Computed values

| compound | symmetry | system | theory | result | experiment |
|---|---|---|---|---|---|
| Ga3As2Sb | I-4m2 | - | DFT-PBE | volume per atom 25.8 Å3/atom | - |
| ordered Ge0.375Si0.625 | Cmm2 | +1.6% uniaxial strain along [010], other dimensions held | PBE0@PBE | calculated energy gap 1.50 eV | - |
| CaSnPbCl6 | P312 | -2.4% biaxial strain in the (0001) plane | HSE06@PBE | calculated direct gap Eg,dir 3.900 eV | - |
| WTiSi2 | Imm2 | -0.5% uniaxial strain along [001] | DFT-PBE | electronic DOS in a window of about ±0.2 eV centered on the Fermi energy 0.354 states/eV per atom; mean Fermi speed 5.382 10⁵ m/s | - |
| In5Sc3N8 | P-4 | - | DFT-PBEsol | average electron effective mass 0.31 m_e | - |
| ordered In0.5Ga0.5P0.5As0.5 | R3m | +1.5% uniaxial strain along [0001] | PET-OMat-S (machine-learned potential) | lowest ω_opt(Γ) (< 0 if imaginary) 56.31 cm^-1 | - |
| BiPtLu | F-43m | on the lattice of LaPtBi | revPBE | electronic DOS in a window of about ±0.2 eV centered on the Fermi energy 0.145 states/eV per atom | - |
| GaNaS2 | P-6m2 | on the lattice of InGaS2 | PBE+D3(BJ) | avg. NN distance rNN 2.467 Å; mean bond length between the Na site and its 4 nearest neighbours 2.730 Å | - |
| LuYO3 | P-3m1 | +1% biaxial strain in the (0001) plane, other dimensions held | DFT-PBEsol | ⟨σ∥⟩ (tension positive) 4.103 GPa | - |
| SnO | - | sheet, +0.8% biaxial strain in its plane | DFT-PBEsol | avg. NN distance rNN 2.129 Å; distance between the outermost atomic planes 2.664 Å; minimum first-shell distance around Sn 2.129 Å; distance from tin to the furthest atom in its first coordination sphere 2.166 Å | - |
| MoNbS4 | P-6m2 | +1% uniaxial strain along [11-20], other dimensions held | GFN1-xTB (tight binding) | electronic DOS in a window of about ±0.2 eV centered on the Fermi energy 0.752 states/eV per atom; E_strain 0.776 meV atom⁻¹; longitudinal stress in uniaxial tension (+) or compression (−) 1.266 GPa | - |
| Hg2La | P6/mmm | -1% biaxial strain in the (0001) plane | DFT-r2SCAN | volume per atom 26.5 Å3/atom | unstrained Hg2La (P6/mmm): volume = 25.83 Å³/atom (diffraction) |
| WNbSe4 | P-6m2 | - | rev-vdW-DF2 | volume per atom 21.4 Å3/atom | - |
| Cd4Mg3SeTe6 | Cm | - | HSE06@PBE | calculated energy gap 1.99 eV | - |
| ordered Mg0.75Zn0.25O | R-3m | - | DFT-PBE | structural energy difference relative to the P3m1 form -27.34 meV atom⁻¹ | - |
| sulvanite-type Cu3TaS4 | P-43m | - | DFT-PBEsol | volume per atom 20.1 Å3/atom | - |
| ordered Sn0.2Si0.8 | Cm | -1.2% biaxial strain in the (001) plane | DFT-PBEsol | E_strain 3.490 meV atom⁻¹; ⟨σ∥⟩ (tension positive) -2.107 GPa | - |
| Sc2In2AlN5 | R3m | -0.75% uniaxial strain along [0001] | DFT-PBEsol | hole effective mass (harmonic mean over directions) 0.569 m_e; E_strain 0.792 meV atom⁻¹; longitudinal stress in uniaxial tension (+) or compression (−) -2.837 GPa | - |
| Mn3Pt | P63/mmc | +3% uniaxial strain along [1-100] | PET-OMat-S (machine-learned potential) | volume per atom 12.3 Å3/atom | unstrained Mn3Pt (Pm-3m): volume = 14.08 Å³/atom (diffraction) |
| ordered In0.2Sc0.8N | R-3m | - | DFT-PBE | average electron effective mass 0.39 m_e | - |
| Ir4In5Ga3 | P-43m | - | MACE-MPA-0 (machine-learned potential) | E_form -0.19 eV/atom | - |
| ordered Hf0.25Ti0.75Si0.75Ge0.25 | Pm | +3.6% biaxial strain in the (010) plane | DFT-PBE | a-axis lattice constant 5.294 Å; b 3.608 Å; lattice constant c 6.928 Å; D_calc 6.011 g/cc; avg. NN distance rNN 2.554 Å; minimum first-shell distance around Ti 2.570 Å | - |
| sillimanite (Al2SiO5) | Pnma | +2% uniaxial strain along [001] | PBE+D3 | calculated energy gap 5.00 eV | unstrained Al2SiO5 (Pnma): band gap = 9.1 eV (single crystal, XPS valence edge plus core-level electron energy loss onset) |
| Li4PCl | R-3m | -4.5% biaxial strain in the (0001) plane | HSE06@PBE | calculated energy gap 1.36 eV | - |